Calculated properties

MnAlSi (I4mm), nitrogen at the silicon position, in the growth limit that most favours this defect
functional: r²SCAN with HSE06 band edges
remark: further charges may be stable
defect formation energy at mid-gap: 5.69 eV

single-layer BiOCl on a Ni (111) electrode
functional: r²SCAN+rVV10 with HSE06 band edges
remark: this method failed a lab check: a barrier's change between two contacts, against spectra
electron injection barrier: -0.435 eV

HfZnGa (Imma)
functional: DFT (r2SCAN)
electric field gradient Vzz at Hf: 1.87 ×10²¹ V/m²
EFG asymmetry parameter η at the Hf site: 0.39
Hf quadrupolar coupling magnitude: 153 MHz
highest-frequency Hf NQR line: 32.2 MHz

Ag2SiO3 (011)/PbSe (110) heterostructure
functional: r²SCAN+rVV10 with HSE06 band edges
remark: this method missed its lab check
conduction band discontinuity ΔEc (positive if higher in Ag2SiO3): 0.47 eV

Y5Pt2Ag (I4/mcm)
functional: DFT (r2SCAN)
EFG asymmetry parameter η at the Ag site: 0.00

ZnO, chromium at the zinc position
functional: hybrid DFT (HSE06)
remark: further charges may be stable
zero-phonon transition energy for hole capture by the q = +1 defect: 1.48 eV

SnS/CdPSe3 bilayer
functional: r²SCAN+rVV10
dipole-induced potential step at the interface: 0.006 eV

IrPSe (P21/c)
functional: DFT (r2SCAN)
electric field gradient Vzz at Ir: 9.24 ×10²¹ V/m²
EFG asymmetry parameter η at the Ir site: 0.33
Ir quadrupolar coupling magnitude: 182 MHz
highest-frequency Ir NQR line: 92.8 MHz

pseudowollastonite-type BaGeO3 (C2/c), Sb on Ge's site, site 8f at 0.12 0.46 0.25, in the growth that favours it most
functional: r²SCAN with HSE06 band edges
formation energy in the +1 charge state with the Fermi level at the valence band maximum: -1.55 eV
formation energy in the 0 charge state with the Fermi level at the valence band maximum: 1.50 eV
formation energy in the -1 charge state with the Fermi level at the valence band maximum: 4.91 eV

Ca2TiSnSi2O10 (P-1), Pr on Ca's site, in the growth that favours it most
functional: r²SCAN with HSE06 band edges
remark: further charges may be stable
defect formation energy at mid-gap: -0.63 eV

La4O4Se3 (Amm2)
functional: GW (G₀W₀@r²SCAN)
calculated Eg (direct): 2.66 eV
calculated band gap with SOC: 2.61 eV
calculated smallest direct gap including spin–orbit coupling (SOC): 2.64 eV
measured: optical gap = 1.9 eV (roughly, at an unstated temperature, by diffuse reflectance), band gap = 1.89 eV (diffuse reflectance)

BaMg2IrIn (P4/mmm)
functional: DFT (r2SCAN)
electric field gradient Vzz at Ir: -7.29 ×10²¹ V/m²
EFG asymmetry parameter η at the Ir site: 0.00
Ir quadrupolar coupling magnitude: 144 MHz
highest-frequency Ir NQR line: 71.9 MHz